Calculated properties

## ruthenium boride (Ru7B3) (P6_3mc)
PBEsol results
smallest principal value of the phonon-limited resistivity tensor at room temperature: 106.60 uOhm cm
ratio of the resistivity along the least conductive direction to that along the most conductive: 1.47
electron-phonon resistivity at 77 K in the Ziman approximation: 19.06 uOhm cm
phonon-limited TCR at room temperature: 0.376 % per K
Drude transport lifetime τ_tr at room temperature: 4.8 fs
PBEsol plasma energy: 2.74 eV

## rhombohedral holmium oxide fluoride
TASK results
remark: 4f levels left out
computed bandgap: 6.81 eV

## monoclinic ferric orthophosphate
r2SCAN+U results
largest local moment: 3.90 μB
μ_0M: 0.00 T
FM stabilisation energy against the most favourable competing order: -29 meV per magnetic atom
lab value: FePO4 (Pnma): ordered moment 4.15 μB (for Fe, at 2 K, by neutron diffraction, on a powder)

## lithium cadmium iodide (Li2CdI4) (Pnma), (010) surface
r2SCAN+rVV10 results
surface energy: 0.24 J/m²

## hafnium copper germanide (Hf2CuGe2) (C2/m), (100) surface
r2SCAN results
work function: 4.10 eV

## CaSn(BO3)2 (R-3)
r2SCAN results
largest principal value of the r2SCAN BTE lattice thermal conductivity tensor at room temperature: 12.94 W/m-K

## platinum nickel germanide (Pt2NiGe) (Fmmm)
r2SCAN results
ρ_calc: 15.61 g/cm3
decomposition energy (negative if stable): 16 meV per atom
crystal binding energy relative to isolated atoms: 5.27 eV per atom
density of states at the Fermi energy: 0.25 per eV per atom

## Cd2SnSiN4 (Pmn2_1)
Boltzmann equation in r2SCAN results
relative coherence contribution to the lattice thermal conductivity at room temperature (BTE, r2SCAN): 0.53 %
κ_L,max/κ_L,min at room temperature (r2SCAN, BTE): 1.41
lowest principal lattice thermal conductivity at room temperature from the phonon Boltzmann equation with r2SCAN force constants: 16.77 W/m-K
⟨Γ/ω⟩ (phonon BTE, r2SCAN, 300 K): 0.64 %
average lattice thermal conductivity at room temperature (r2SCAN): 20.5 W/m-K

## ZrAl2Ge (I4/mmm)
r2SCAN+rVV10 results
V/N: 17.2 Å3/atom

## (100)-oriented Ca2P2Se6 surface (P2_1/c)
r2SCAN results
surface energy: 0.25 J/m²

## nickel aluminum germanide (Ni4AlGe3) (Cm)
G₀W₀@r2SCAN results
inelastic lifetime τ of 2 eV electrons in the G0W0 approximation: 9.1 fs
G₀W₀ IMFP for 2 eV electrons: 5.8 nm
G₀W₀ IMFP for 5 eV electrons: 1.8 nm
quasihole lifetime at 2 eV from one-shot GW: 4.5 fs
inelastic scattering length of holes at 2 eV in the G0W0 approximation: 0.45 nm

## K3Ta3O6(BO3)2 (P-62m)
r2SCANh, of the electrons alone, at long wavelengths results
birefringence: 0.049
refractive index n: 1.922

## SnGeSi2 (I-42d)
r2SCAN results
G-modulus: 51 GPa
Young's modulus E: 125 GPa

## Sr2PdIn3 (Cm)
r2SCAN results
smallest principal value of the phonon-limited resistivity tensor at room temperature: 22.59 uOhm cm

## PbSc2Te4 (I41/amd)
HSE06 results
computed bandgap: 1.14 eV

## Ga3SiCN3 (Pmn2_1)
r2SCAN results
static ε_r: 10.0

## Y4Al2O9 (P21/c), (11-1) surface
r2SCAN results
surface energy: 1.38 J/m²

## CuIn5Te8 (P-4)
MPB, on r2SCAN+rVV10 with the gap of HSE06 results
short-wavelength limit of anomalous group-velocity dispersion in a waveguide: 1391 nm

## potassium bismuth oxide (K5BiO5) (C2)
r2SCAN results
computed bandgap: 1.45 eV

## aluminium trifluoride (Cmcm)
r2SCAN results
lattice thermal conductivity κ_a at room temperature from r2SCAN BTE calculations: 10.07 W/m-K
b-axis lattice thermal conductivity at room temperature from the Boltzmann transport equation with r2SCAN: 8.71 W/m-K
lattice thermal conductivity along the c axis at room temperature (BTE, r2SCAN): 13.40 W/m-K
cutoff MFP giving half of the total lattice thermal conductivity at room temperature by the BTE with the r2SCAN meta-GGA: 9.3 nm
average LTC at room temperature excluding isotope scattering, from r2SCAN Boltzmann transport calculations: 10.73 W/m-K
four-phonon contribution to the total scattering rate of heat-carrying phonons at room temperature (BTE, r2SCAN): 9.0 %
lab value: AlF3 (phase not stated): thermal conductivity 0.31 W/(m K) (cross-plane, 0.194-0.544 um film on sapphire)

## scandium chromium bromide (ScCrBr6) (P-31c)
r2SCAN+U+rVV10 results
G-modulus: 10 GPa
Young's modulus E: 25 GPa

## silver zinc fluoride (Ag3ZnF6) (P2_1/c)
HSE06 results
computed minimum direct energy gap: 1.65 eV

## scandium indium telluride (ScInTe3) (R3m), temperature: 600, bands: hse06, carriers: electrons, doping: 19
perturbation theory (r2SCAN) results
ε_inf specified in the AMSET settings: 9.7

## SrAg2GeSe4 (I222)
HSE06 results
computed bandgap: 0.78 eV

## Sr6ScGa(BO3)6 (R-3)
harmonic phonons in HSE06 (as a correction to r2SCAN's) results
per-axis RMS thermal displacement of Sr atoms at 298 K from HSE06: 0.084 Å
HSE06 Sr-projected mean phonon frequency: 135 cm^-1

## B20 FeGe (P213)
r2SCAN results
C*_ab: 1
CIELAB L*: 76
color coordinate a*: 1
CIELAB yellow-blue coordinate b*: 1
lowest principal plasma energy: 1.44 eV
principal plasma energy ratio ħω_p,mid/ħω_p,max: 0.99

## barium zirconium oxide (Ba4Zr3O10) (I4/mmm)
r2SCAN results
static ε_r: 40.8

## AuTl3Bi intermetallic (C2/m)
r2SCAN results
G-modulus: 7 GPa
Young's modulus E: 20 GPa

## strontium copper cobalt nitride (Sr2CuCoN2) (P4_2/mnm), gap: HSE06
r2SCAN, with independent particles results
absorber thickness for OD = 3 at λ = 193 nm: 111 nm
Re(ñ) of the film at 193 nm: 1.48
k (film, λ = 193 nm): 0.97

## trirutile copper(II) tantalate
r2SCAN+U results
largest local moment: 0.77 μB
μ_0M: 0.00 T
FM stabilisation energy against the most favourable competing order: -9 meV per magnetic atom

## AgCuHgSiS4 (I-4)
r2SCAN+rVV10 results
enthalpy of formation: -0.45 eV per atom

## yttrium(III) fluoride (Pm-3m)
r2SCAN results
ρ_calc: 2.94 g/cm3
decomposition energy (negative if stable): 111 meV per atom
crystal binding energy relative to isolated atoms: 6.06 eV per atom
lab value: YF3 (Pnma): density 5.07 g/cm³, cohesive energy 6.14 eV per atom (heats of formation)